First-principles data

Compound & Space group & Case & experimental value & Method & Result \\
\hline
CsLi₂I₃ & P4̄m2 & - & - & AM05 & Hill-averaged shear modulus G_H 5.54 GPa; Young's modulus (Voigt–Reuss–Hill average) 14.42 GPa; c11 21.19 GPa; c12 5.66 GPa; c13 9.30 GPa \\
IrCo₂NiGa₄ & R3̄m & - & - & DFT (PBEsol) & c13 133.4 GPa; c33 337.8 GPa; c44 50.66 GPa; largest local magnetic moment (spin contribution) 0.551 μ_B; polycrystalline Poisson's ratio ν (Hill average) 0.358; longitudinal wave velocity of the polycrystalline aggregate 5.072 km/s \\
Bi₂O₃ & P31c & under biaxial strain of -3.6% in the (0001) plane & unstrained Bi2O3 (P-421c): volume 16.91 Å³/atom (diffraction) & DFT (r2SCAN) & cell volume per atom 15.0 A^3/atom \\
EuCuSH & P4/nmm & - & - & DFT (PBEsol) & magnetization M 1.75 μ_B/atom \\